DFT results

Q: What does ωB97X-D3(BJ) give for gaseous LaCl3(PH3)⁺ (doublet, cation of: trichloro(phosphine)lanthanum)?
A: The La Hirshfeld charge is 1.03 e, the per-atom Cl Hirshfeld charge is -0.18 e, the phosphine ligand charge (Hirshfeld) is 0.51 e, the Hirshfeld atomic spin population of lanthanum is 0.01, the Hirshfeld spin density on each chlorine atom is 0.14 and the net spin on coordinated PH₃ by Hirshfeld partitioning is 0.59.

Q: What does HSE06 at r2SCAN's lattice give for B at an interstitial site in α-quartz SiO2 (charge +3, C2 symmetry, local vibrational mode: the 2nd highest of 4, in a phonon gap) (remark: its lab check passed, but had no case like this)?
A: The mode frequency (harmonic) is 981 cm^-1.

Task: estimate the harmonic transition-state theory on rev-vdW-DF2 result for *Ti(CH3)2 + *H → *Ti(CH3) + *CH4 on the mixed N/Ti-terminated TiN(100) surface (remark: this method missed its lab check on barriers; only an estimate, as no saddle converged).
Answer: log10 of the reverse rate constant in s⁻¹ at 300 °C, per site at unit coverages 12.2

Q: What does r2SCAN+rVV10 give for the reaction O-H* + Hf(NMe2)4 → O-Hf(NMe2)3* + HNMe2 (Hf(NMe2)4 = tetrakis(dimethylamido)hafnium) at a full inhibitor layer of butanethiol (bound by BuSH + OH* → C4H9S* + H2O; 2.7 per nm²), less one molecule per cell, on amorphous TiO2 surface with an OH density of 4.1 nm⁻² (1.46 nm² periodic slab model) (remark: not checked against measurements; from a constrained structure, not a true saddle; one patch of a glass that a learned potential made; the true top may be higher)?
A: The apparent activation energy relative to the separated reactants is -1.55 eV, the ΔE‡ (from the adsorbed state) is 0.38 eV and the increase in TS energy caused by the inhibitor, relative to the uninhibited surface, each at its best site is 0.64 eV.

Task: estimate the r2SCAN on HSE06 geometries result for an oxygen divacancy in baddeleyite (ZrO2) (defect charge -1, S = 1/2, O positions (4 × Zr, d_avg = 2.21 Å) and (4 × Zr, d_avg = 2.21 Å), approx. point symmetry -1 (C_i)).
Answer: total net spin on oxygen atoms 0.23 electrons and total net spin on zirconium atoms 0.77 electrons

Q: What does r2SCAN+rVV10 give for the removal of one surface atom as SiCl3(g) on Si(111), each top Si atom capped by one Cl, after adsorption of 6.9 Cl nm⁻² (in-plane supercell area: 1.15 nm2) (remark: not checked against measurements; a rebuilt layer, which a real surface needn't reach; an upper bound)?
A: The lowest removal energy found among the sites, with any ligands supplied by the surface is 1.71 eV.

Q: What does RPBE + a wind-force scattering model give for the hop of a host Zr atom into an adjacent Zr vacancy in Zr4Al3 [P6/mmm] (Zr(2e) → equivalent Zr(2e), d = 2.8 Å, jump vector (0, 0, -0.52) in units of a, b, c) (remark: the same calculation in r2SCAN missed its lab check; the scattering model may not suit this case; not relaxed in its magnetic state; its sign is often wrong in transition metals)?
A: The electron-wind coefficient K = Z*_wind ρ for current along the jump (negative for a push along the electron flow) is -140 μΩ-cm.

Task: estimate the r2SCAN + harmonic transition-state theory result for ordinary Hf–O bond in the vicinity of the interface of amorphous HfO2 on amorphous InGa3Zn2O8 (3.0 Å into the amorphous HfO2 from interface 1, total charge 0, reaction: Hf-O + H2O → Hf-OH + H-O) (remark: one path at one site in one model; a route with other bond changes is lower; may include a change elsewhere in the stack; the products have a lower arrangement; only H's modes are counted, with one too many at the saddle; no tunnelling; not checked against measurements).
Answer: factor by which the reverse reaction is faster with hydrogen than with deuterium at 125 °C 0.8 and factor by which the reverse reaction is faster with hydrogen than with deuterium at 400 °C 0.9

Q: What does LAK on r2SCAN geometries give for an In atom (bonded to 5 O; 3.22 Å from the defect) at an O vacancy holding one H (charge -1; as H on metal; the missing O was bonded to 2 In and 1 Zn; nearest metals In at 1.6 Å, In at 2.1 Å, In at 2.2 Å, Zn at 2.6 Å and Zn at 3.1 Å) in a-InGaZnO (In:Ga:Zn = 3:1:1) (remark: such values missed their lab check, which had only other elements; a learned potential made the glass; it may ionize in a larger cell; metals trap two of the electrons, and in HSE06 such forms are almost never as stable as charge +1)?
A: The C_Q(¹¹⁵In) is -315 MHz.

Q: What does DFT-HSE06 give for V_Ga + H near the interface of an amorphous Al2O3 film on amorphous InGa3Zn2O8 (z = 2.2 Å into amorphous InGa3Zn2O8, with z = 0 at interface 1) (remark: one site in one model; shallow levels aren't counted; the defect moves or rebonds away from this site; includes a wider rearrangement of the stack)?
A: The equilibrium trap charge state with E_F at E_v of a-InGa3Zn2O8 is 2 e and the defect charge state with the Fermi level at the conduction band edge of amorphous InGa3Zn2O8 is -2 e.

Q: What does DFT-HSE06 give for C on Si's site in beta-Si3N4 [P63/m] (charge -3, spin 1/2, about C1 symmetry, nucleus: Si with 4 N at 1.72 to 1.74 Å, 2.51 Å from the atom with the most spin) (remark: this charge is never the stable one; the isotropic part lacks core polarization)?
A: The ²⁹Si A-tensor principal component of least magnitude is -8.90 MHz, the intermediate-magnitude principal value of the ²⁹Si hyperfine tensor is -10.2 MHz and the ²⁹Si HF tensor principal value A_ii (largest in magnitude) is -12.5 MHz.

Task: estimate the DFT-r2SCAN result for Au-doped Cu Σ5 (210)[001] symmetric tilt grain boundary (fcc) (replacing the most tightly squeezed copper atom, one solute atom for every 0.86 nm²) (remark: this method missed its lab check).
Answer: E_seg vs. substitutional solute in bulk Cu (E_seg < 0: segregation favored) 0.00 eV

Task: estimate the DD-PBE0 on HSE06 geometries result for a vacancy of B next to interstitial H in h-BN [P63/mmc] (at the measured lattice, charge -1, spin 1/2, about C2v symmetry, nucleus: B with 3 N at 1.39 to 1.47 Å, 1.39 Å from the atom with the most spin, mean of 2 alike).
Answer: isotropic hyperfine parameter a for ¹¹B -9.46 MHz, b(¹¹B) (A∥ = a + 2b) 3.24 MHz, nuclear quadrupole coupling constant of ¹¹B 3.62 MHz and ∫(ρ↑ − ρ↓) dV over the atom's Voronoi cell -0.005 electrons

Q: What does ωB97M-V//r2SCAN+rVV10 give for adsorbed N2O on hydroxylated alpha-Al2O3(0001), 15.3 bridging OH/nm² (undissociated, 0.73 molecules/nm²) (remark: not checked against measurements)?
A: The ΔE_ads (negative means binding) is -0.37 eV.

Task: estimate the a collision-limit estimate on CCSD(T)//PBE0-D3(BJ) result for the gas-phase reaction MnCp(CO)2(SMe2) → MnCp(CO)(SMe2) + CO (remark: not checked against measurements).
Answer: log10(k∞,max/s⁻¹) at 200 °C -2.0, log10(k∞,max/s⁻¹) at 300 °C 1.8 and log10(k∞,max/s⁻¹) at 400 °C 4.4

Q: What does LAK on r2SCAN geometries give for an O atom (bonded to 2 In and 1 Ga at 1.80 to 2.31 Å) in a-InGaZnO (In:Ga:Zn = 2:1:1) (melt-quench model no. 6, without defects) (remark: such values missed their lab check; a learned potential made the glass)?
A: The nuclear quadrupole coupling constant C_Q of ¹⁷O is 4.51 MHz.

Task: estimate the optB86b-vdW on r2SCAN geometries result for Cu at an interstitial site in VN [P-6m2] (remark: not checked against measurements).
Answer: dissolution energy of Cu, referenced to bulk Cu 8.60 eV

Q: What does RPBE give for TaB [Cmcm] (axes c < a < b)?
A: The a is 3.308 angstrom, the b lattice parameter is 8.759 angstrom and the lattice constant c is 3.179 angstrom.
In experiments on it, a = 3.276, b = 8.669, c = 3.157 Å (diffraction, on the paper's own axes).

Q: What does a collision-limit estimate on r2SCAN-D4//PBE0-D3(BJ) give for the gas-phase reaction MoCpH(CO)3 → MoCpH(CO)2 + CO (remark: not checked against measurements; a ground state's spin is unsure)?
A: The log10(k∞,max/s⁻¹) at 200 °C is -8.2, the log10(k∞,max/s⁻¹) at 300 °C is -3.7 and the log10(k∞,max/s⁻¹) at 400 °C is -0.5.

Task: estimate the ωB97M-V//r2SCAN+rVV10 result for the reaction Ba* + 2 F* + Sn(acac)2(g) → Ba vacancy + BaF(acac)(g) + SnF(acac)(g) at a top Ba atom (originally bonded to 7 F) on BaF2(111) (1.48 nm² cell) (remark: r2SCAN+rVV10 missed its lab check on which materials etch).
Answer: overall reaction energy per removed atom 5.67 eV

Task: estimate the harmonic transition-state theory on r2SCAN+rVV10//rev-vdW-DF2 result for the reaction AlH2F* → AlHF* + H* on Al-terminated RuAl(100) (remark: the same calculation in rev-vdW-DF2 missed its lab check on barriers).
Answer: log10 k_f(200 °C) in s⁻¹ 0.2, log10 k_f(300 °C) in s⁻¹ 2.6, log10 k_f(400 °C) in s⁻¹ 4.2, log10 of the reverse rate constant in s⁻¹ at 300 °C, per site at unit coverages 9.4 and log10 of the reactive sticking probability at 300 °C 0.0

Task: estimate the rev-vdW-DF2 result for an atomic titanium overlayer on the silicon-terminated (021) face of C49-TiSi2 (unit cell with a < c < b) (periodic surface cell of 1.36 square nanometres) (remark: lies above a mixture of thinner and denser layers in rev-vdW-DF2; the program warned about an electronic state).
Answer: Φ at 11.1 adsorbates per nm² 4.00 eV, average net Bader charge on each adsorbate at 11.1 nm^-2 0.59 e, Φ at 12.5 adsorbates per nm² 3.86 eV, average net Bader charge on each adsorbate at 12.5 nm^-2 0.48 e, Φ at 14.7 adsorbates per nm² 3.70 eV and average net Bader charge on each adsorbate at 14.7 nm^-2 0.43 e

Q: What does DFT-HSE06 give for Ti at an interstitial site in m-HfO2 (charge -1, spin 1/2, about C1 symmetry, nucleus: Hf with 7 O at 2.03 to 2.25 Å, 5.15 Å from the atom with the most spin) (remark: hardly checked against measurements for such a metal; the orbital term is left out, and may be large; the isotropic part lacks core polarization)?
A: The ¹⁷⁷Hf A-tensor eigenvalue of smallest magnitude is 14.0 MHz, the ¹⁷⁷Hf A-tensor eigenvalue of intermediate magnitude is 14.3 MHz and the ¹⁷⁷Hf principal hyperfine coupling constant (largest in magnitude) is 15.4 MHz.

Task: estimate the DFT-HSE06 result for a substitutional W impurity at the Hf site in ordered Hf0.5Zr0.5O2 [Pc] (chemically ordered alloy, most stable configuration at every charge state) (remark: the supercell may bias an open shell's anisotropy; not checked against measurements).
Answer: minimum principal component of the elastic dipole tensor for q = 0 (positive = expansive) -4.3 eV, median of the three elastic dipole tensor eigenvalues for the defect with charge 0 (positive when the crystal tends to expand) -3.3 eV and largest principal value of the elastic dipole tensor in charge state 0 (positive for lattice expansion) -3.0 eV

Task: estimate the LAK on r2SCAN geometries result for an O atom (bonded to 3 Ga; 3.14 Å from the defect) at an O vacancy holding one H (charge -1; as H on metal; the missing O was bonded to 2 Ga and 1 Zn; nearest metals Ga at 1.2 Å, Ga at 1.8 Å, Zn at 2.5 Å, Ga at 3.3 Å and Ga at 3.3 Å) in amorphous Ga-Zn-O with Ga:Zn = 5:1 (remark: such values missed their lab check; a learned potential made the glass; metals trap two of the electrons, and in HSE06 such forms are almost never as stable as charge +1).
Answer: nuclear quadrupole coupling constant C_Q of ¹⁷O 6.36 MHz

Q: What does scalar-relativistic CCSD(T) give for the Ne–Tl pair (neutral atoms, isolated) (head-on impact, CM-frame energies, lowest electronic state obtained) (remark: not checked against measurements)?
A: The closest-approach distance at 300 eV is 0.766 angstrom, the closest-approach distance at 1000 eV is 0.538 angstrom and the closest-approach distance at 3000 eV is 0.3665 angstrom.

Task: estimate the optB88-vdW//rev-vdW-DF2 result for the reaction CH3CHCH2(a) → CH3CHCH(a) + H(a) on Al-terminated γ-TiAl(110) (remark: not checked against measurements).
Answer: reaction energy relative to isolated adsorbed species, without coadsorbate interactions -0.49 eV

Task: estimate the PW6B95-D3(BJ)//ωB97X-D3(BJ) (ωB97X-V for some structures) result for the gas-phase reaction between WOF4 and CH3OH yielding the addition product W(CH3O)(OH)F4 (remark: not checked against measurements).
Answer: activation enthalpy ΔH‡ at 298 K for the singlet pathway from isolated reactants 44.2 kJ/mol

Task: estimate the DD-RSH-CAM result for a substitutional Co impurity at the Si site in ordered Ge0.25Si0.75 [P-4m2] (at the 1c lattice site of an ordered alloy, surrounded by 4 silicon atoms averaging 2.36 Å from the site) (remark: this method missed its lab check on levels).
Answer: ZPL position for electron capture by a center of charge 0 0.53 eV, reorganization energy for electron capture by the q = 0 defect 0.10 eV, mean phonon energy ħω for electron capture at q = 0 29 meV, lower-bound Huang-Rhys factor for capture of an electron by the defect with charge 0 3.3, classical ΔE_b for nonradiative electron capture at charge 0 0.47 eV and E_em (radiative e⁻ capture, initial charge 0) 0.43 eV

Q: What does DFT (LDA) give for a 4-monolayer-thick MoS2 film stacked AbA/BcB/AbA/BcB from bottom to top (site order bottom to top, uppercase = anion, symmetric double-gate doping, T_el = 300 K, fixed ions) (remark: not checked against measurements)?
A: The fraction of the added charge held by layer 1 from the bottom with the stack doped to 3×10¹³ holes per cm² is 0.14, the fraction of the added charge held by layer 2 from the bottom with the stack doped to 3×10¹³ holes per cm² is 0.38, the fraction of the added charge held by layer 3 from the bottom with the stack doped to 3×10¹³ holes per cm² is 0.33, the fraction of the added charge held by layer 4 from the bottom with the stack doped to 3×10¹³ holes per cm² is 0.15, the fraction of the added charge held by layer 1 from the bottom with the stack doped to 1×10¹³ holes per cm² is 0.12 and the fraction of the added charge held by layer 2 from the bottom with the stack doped to 1×10¹³ holes per cm² is 0.42.

Task: estimate the B2GP-PLYP-D3(BJ)//ωB97X-D3(BJ) result for gaseous Mo(PF3) (name: (trifluorophosphine)molybdenum) (remark: not checked against measurements; a ground state's spin is unsure).
Answer: IP_vert 6.84 eV, adiabatic ionization energy 6.16 eV, vertical electron affinity 0.82 eV, AEA 0.89 eV and vertical detachment energy (VDE) of the anion 1.00 eV

Task: estimate the LAK on r2SCAN geometries result for an O atom (bonded to 2 In and 1 Zn; 2.92 Å from the defect) at an O vacancy (charge +2; the missing O was bonded to 1 In, 1 Ga and 2 Zn; nearest metals Zn at 2.6 Å, Zn at 2.9 Å, Ga at 3.1 Å, In at 3.1 Å and In at 3.4 Å) in a-InGaZnO (In:Ga:Zn = 3:1:2) (remark: such values missed their lab check; a learned potential made the glass; includes a lasting rearrangement of the glass).
Answer: nuclear quadrupole coupling constant C_Q of ¹⁷O 5.99 MHz